MoTa7 (P4/mmm) by PET-OMat-S (machine-learned potential) -> C44 27.78 GPa, Poisson's ratio νH in the Hill approximation 0.423, longitudinal wave velocity of the polycrystalline aggregate 3.829 km/s, polycrystalline shear wave velocity 1.401 km/s, θD^el 181.1 K
HfCs2F6 (Fm-3m) by PET-MAD-S 1.6 (machine-learned potential) -> average volume per atom 21.3 Å³/atom; vs experiment: HfCs2F6 (P-3m1): volume 19.65 Å³/atom (diffraction)
InGa2Al2N5 (R3m) by DFT-PBEsol -> calculated band gap Eg 0.88 eV
Ti6O (P-31m), +2% biaxial strain in the (11-20) plane, other dimensions held by SevenNet-l3i5 (machine-learned potential) -> strain-induced change in total energy 11.19 meV per atom, mean in-plane stress (negative in compression) 5.452 GPa
NbGa3 (I4/mmm), +0.8% uniaxial strain along [001] by HSEsol -> density of states N(E) averaged over approximately EF ± 0.2 eV 0.099 states/eV per atom, strain-induced change in total energy 0.871 meV per atom, uniaxial stress (tension positive) 2.259 GPa
P (R-3m), at 2 GPa by HSE06+BSE -> refractive index at λ = 589 nm from the Bethe–Salpeter equation 2.929; vs experiment: P (white, I-43m) at ambient pressure: refractive index 2.144 (at 589 nm, 298 K)
V2RbCsN4 (F-43m), +2% uniaxial strain along [110] by DFT (r2SCAN) -> lowest zone-center optical phonon frequency (negative if imaginary) 66.13 cm-1
AlNaSTe (I212121) by DFT-PBEsol -> G_VRH 11.49 GPa, Young's modulus E in the Hill approximation 30.04 GPa, maximum zone-centre phonon frequency ω_max of the modelled cell 432.4 cm-1, Poisson's ratio νH in the Hill approximation 0.308, longitudinal wave velocity of the polycrystalline aggregate 3.561 km/s, polycrystalline shear wave velocity 1.877 km/s
GeSi5C2 (Pmm2), +2.4% uniaxial strain along [100] by DFT (r2SCAN) (remark: without LO-TO splitting) -> top zone-centre optical mode 659 cm-1
1T-HfS2 (P-3m1), +1.5% biaxial strain in the (0001) plane, other dimensions held by PET-OMat-S+D3(BJ) (machine-learned potential) -> lowest zone-center optical phonon frequency (negative if imaginary) 140.0 cm-1
ZrVAg (P4/nmm) by PET-OMAD-S (machine-learned potential) -> E_f -0.01 eV per atom
WYO4 (Cmmm), -1% biaxial strain in the (001) plane by DFT-PBEsol -> calculated band gap Eg 0.00 eV